DFT results

When the (11-20) surface of Nb3WCN3 (P3m1) (7.3 Å film) is calculated with GGA-PBEsol, the electron work function is 4.23 eV. When Ga_Al in Ag1 Al1 S1 Se1 (I2_12_12_1, no. 24) (1 of 8 replaced) is calculated with vdW-DF-cx (remark: doubtful: it includes the strain energy of another functional's geometry), the substitution energy E_sub is 0.91 eV. When Bi_Ge in Ge1 Se2 (I-42d, no. 122) (1 of 16 replaced) is calculated with PBEsol+D3 (remark: doubtful: the moment doesn't fit the electron count, so bands are partly filled on this k-mesh), the total magnetization of the cell is 0.787 Bohr magnetons and the largest atomic spin magnetic moment is 0.070 Bohr magnetons. We ran HSE on the (101) Ni2 Y1 Zn4 surface (I4/mmm, no. 139) (d_slab = 11.7 Å) and found that its electron work function is 4.49 eV. We ran vdW-DF3-opt1 on the (010) Al3 Zn1 surface (C2/m, no. 12) (d_slab = 4.2 Å) and found that its electron work function is 4.45 eV. In experiments on Sr2Pd2Al (Fdd2), the volume is 24.52 Å³/atom (293 K, diffraction). When Sr2Pd2Al (Fdd2) is calculated with PET-OMAD-S (machine-learned potential), the volume is 23.7 Å^3/atom. We ran MGGAC on the (110) Ag1 Hf1 In1 Pd1 surface (F-43m, no. 216) (d_slab = 9.3 Å) and found that its electron work function is 4.48 eV. When Cl_S (site 4 of 6) in S6 Sb3 Sc1 (P2_1/m, no. 11) (1 of 24 replaced) is calculated with rVV10, the substitution energy E_sub is -0.10 eV. When the (010) Al2 As3 B3 Sb2 surface (Imm2, no. 44) (d_slab = 5.6 Å) is calculated with rev-vdW-DF2 (remark: doubtful: it includes the strain energy of another functional's geometry), the surface energy per unit area is 0.90 J m-2. In experiments on Ag1 Cl1 (Fm-3m), the ionisation energy is 7.55 eV (UPS). We ran HSE12 on the (11-20) Ag1 Cl1 surface (R3m, no. 160) (d_slab = 8.4 Å) and found that its ionization energy is 7.74 eV. We ran DFT-LDA on the (001) surface of CdAs2 (P41212) (15.5 Å film) and found that its EA is 3.80 eV. When Mn_Mo in Fe4 Mo1 Pt1 (F-43m, no. 216) (1 of 4 replaced) is calculated with GGA-PBEsol (remark: doubtful), the substitution energy E_sub is 1.52 eV.